PBEsol run on Sn3Ge7Si2 (Cm) (remark: doubtful: the average over energy may be far from the value at the Fermi level itself, and can even change the other way) finished: density of states within about 0.4 eV of the Fermi level = 0.068 states/eV per atom
HSE12 run on cubic KTO finished: calculated widest gap near the Fermi level = 4.053 eV, calculated gap between filled and empty levels = 4.053 eV [measured: band gap = 3.6 eV (powder, diffuse reflectance absorption spectroscopy)]